formula; space group; system; method; average volume per atom [Å³/atom]; experiment
zirconium molybdenum nitride (ZrMo3N4); P-3m1, trigonal; -; DFT-r2SCAN; 10.5; -
magnesium orthostannate (Mg2SnO4); Pbam, orthorhombic; -; DFT-PBE; 11.5; -
CrMnTe2; Pnnm; -; PET-OMat-S (machine-learned potential); 23.3; -
In3N2Sb; I-4m2, tetragonal; -; MACE-MPA-0 (machine-learned potential); 21.4; -
tungsten tin sulfide (WSnS4); P-6m2, hexagonal; -; PBE+D3(BJ); 19.5; -
LuPb2SbO6; P4/mmm, tetragonal; -; DFT-PBEsol; 14.2; -
tungsten molybdenum oxide (W2MoO9); Cmmm, orthorhombic; under uniaxial strain of -0.75% in the [010] direction; PET-OMat-S (machine-learned potential); 15.4; -
epsilon-indium(III) sulfide; -; (10-10) in-plane biaxial strain of +2%; rev-vdW-DF2; 23.3; unstrained In2S3 (R-3c): volume 21.83 Å³/atom (diffraction)
rubidium tin sulfide (Rb4SnS4); P-43m, cubic; -; DFT-PBE; 35.4; Rb4SnS4 (P-43n): volume 33.81 Å³/atom (294 K, diffraction)
AlB5N6; R32, rhombohedral; -; PBE+D3(BJ); 9.5; -
Cu3GaN; Pm-3m; at 2.5 GPa; DFT-r2SCAN; 12.0; -
Zr3TiO8; Pm-3m; -; MACE-MPA-0 (machine-learned potential); 11.0; -